{"compound": "Ca4Ir2Co2AlGa", "space_group": "C2", "method": "MACE-MPA-0 (machine-learned potential)", "volume [Å³/atom]": 20}
{"compound": "γ-MoC", "space_group": "P-6m2", "system": "+2% uniaxial strain along [1-100]", "method": "LDA", "volume [Å³/atom]": 10}
{"compound": "SrCaPd2Sn4Si2", "space_group": "C2", "method": "r2SCAN", "volume [Å³/atom]": 24}
{"compound": "MoPt3NiSi7", "space_group": "Pmm2", "method": "optPBE-vdW", "volume [Å³/atom]": 16}
{"compound": "Sr2CaO2I2", "space_group": "C2/m", "method": "PBEsol", "volume [Å³/atom]": 26}
{"compound": "Li3N", "space_group": "P6/mmm", "observed": "volume = 11.36 Å³/atom (diffraction)", "method": "PBEsol", "volume [Å³/atom]": 11}
{"compound": "Cd4ZnS5", "space_group": "R3m", "system": "under biaxial strain of +1.6% in the (0001) plane", "method": "PBEsol", "volume [Å³/atom]": 24}
{"compound": "VPO5", "space_group": "C2/c", "observed": "VPO5 (Pnma): volume = 11.87 Å³/atom (diffraction)", "method": "LDA+U", "volume [Å³/atom]": 11}
{"compound": "CuGaSeS", "space_group": "P-4", "method": "r2SCAN", "volume [Å³/atom]": 20}
{"compound": "Mg3Cd2Zn3S8", "space_group": "Cm", "system": "under 12 GPa", "method": "PET-OMat-S (machine-learned potential)", "volume [Å³/atom]": 20}
{"compound": "hcp V", "space_group": "P6_3/mmc", "observed": "V (Im-3m): volume = 13.86 Å³/atom (diffraction)", "method": "LDA", "volume [Å³/atom]": 13}
{"compound": "GaVO4", "space_group": "Cmcm", "system": "uniaxial strain ∥ [100]: +0.75%", "method": "PBEsol", "volume [Å³/atom]": 12}
{"compound": "RbGaTe2", "space_group": "Ama2", "method": "HSE06", "volume [Å³/atom]": 45}
{"compound": "chalcopyrite MgSiAs2", "method": "MACE-MPA-0 (machine-learned potential)", "volume [Å³/atom]": 24}
{"compound": "C4H9NO4Te", "space_group": "Pc", "method": "r2SCAN+D3(BJ)", "volume [Å³/atom]": 10}
{"compound": "LaVS4", "space_group": "I4_1/a", "method": "r2SCAN", "volume [Å³/atom]": 24}
{"compound": "KTlInF7", "space_group": "Imma", "system": "Imm2-ordered, unlike-pair fraction 0%", "method": "HSE06", "volume [Å³/atom]": 16}
{"compound": "Pt4NiAl2Co3", "space_group": "Amm2", "method": "MACE-MPA-0 (machine-learned potential)", "volume [Å³/atom]": 13}
{"compound": "BaSr3O3", "space_group": "Imm2", "method": "r2SCAN", "volume [Å³/atom]": 28}
{"compound": "Ru4NiSi5", "space_group": "C2/m", "method": "SevenNet-l3i5 (machine-learned potential)", "volume [Å³/atom]": 13}
{"compound": "CsNaCd2Sb2", "space_group": "P-3m1", "system": "uniaxial strain ∥ [1-100]: -1.5%", "method": "PET-MAD-S 1.6 (machine-learned potential)", "volume [Å³/atom]": 32}
{"compound": "CoPd3Au2Sn8", "space_group": "Pm", "method": "HSE06", "volume [Å³/atom]": 21}
{"compound": "Y3TiN", "space_group": "Pm-3m", "method": "PBEsol", "volume [Å³/atom]": 21}
{"compound": "Ni5PdSi3", "space_group": "Amm2", "method": "PBEsol", "volume [Å³/atom]": 11}
{"compound": "In5SbTe9", "space_group": "P31m", "method": "LDA", "volume [Å³/atom]": 30}
{"compound": "Mg5Sn3", "space_group": "P4/mmm", "method": "r2SCAN", "volume [Å³/atom]": 23}
{"compound": "CeAg2In", "space_group": "P4_2/mmc", "observed": "CeAg2In (Fm-3m): volume = 22.45 Å³/atom (diffraction)", "method": "PET-OMat-S (machine-learned potential)", "volume [Å³/atom]": 24}
{"compound": "TaNb5N6", "space_group": "Amm2", "method": "r2SCAN", "volume [Å³/atom]": 11}
{"compound": "CaSe2", "space_group": "Pna2_1", "method": "HSE06", "volume [Å³/atom]": 26}
{"compound": "Y2CoPdC", "space_group": "P4/mmm", "system": "under biaxial strain of -1% in the (001) plane", "method": "r2SCAN", "volume [Å³/atom]": 17}
{"compound": "Be2Hg3SSe4", "space_group": "R3m", "method": "MACE-MPA-0 (machine-learned potential)", "volume [Å³/atom]": 24}
{"compound": "ZnIn8", "space_group": "I4/mmm", "system": "under 2 GPa", "method": "SCAN+rVV10", "volume [Å³/atom]": 23}